Simulation summary

Crystal  Symmetry  Case  Theory  Remark  K_0 [GPa]  lab value
LaScSb₂O₆  R3m  -  SevenNet-0+D3(BJ) (machine-learned potential)  -  60  -
ordered Ga₀.₈Al₀.₂N  R3m  -  PET-MAD-S 1.6 (machine-learned potential)  -  193  -
GaAs  R3̄m  -  PBE  -  54  GaAs (phase not stated): bulk modulus = 78.4 GPa (77.4 K)
NbSiC₂  P3m1  -  SevenNet-0 (machine-learned potential)  -  222  -
ordered Ga₀.₈In₀.₂P₀.₈As₀.₂  R3m  -  PET-MAD-S 1.6 (machine-learned potential)  -  72  -
rock-salt ZrC  Fm3̄m  -  PET-MAD-S 1.6 (machine-learned potential)  -  210  bulk modulus = 220 GPa (single crystal, 298 K)
L12 NbZn₃  Pm3̄m  -  PBEsol  -  141  -
FeIr₃  Pm3̄m  -  revPBE  not the ground state  274  -
Sn3ZnO4  Pm-3m  -  SevenNet-l3i5 (machine-learned potential)  -  136  -
TiNbB₄  P6/mmm  -  PET-OMAD-S (machine-learned potential)  -  245  -
MgScSe2I  I-4m2  -  PBEsol  -  44  -
NaLiSiH₆  F4̄3m  -  PBE  -  30  -
Fe₂RuNi₂  I4mm  -  PET-OMat-S (machine-learned potential)  -  177  -
h-BN  P6₃/mmc  P63/mmc before relaxation  rev-vdW-DF2  -  138  bulk modulus = 36.5 GPa (hexagonal (graphite-like), 300 K)
beta-MgPd₃  -  -  PET-OMat-S (machine-learned potential)  -  127  -
Ti  Fm-3m  -  EAM (force field)  -  99  Ti (P63/mmc): bulk modulus = 101.3 GPa (298 K, ultrasonic sound velocities)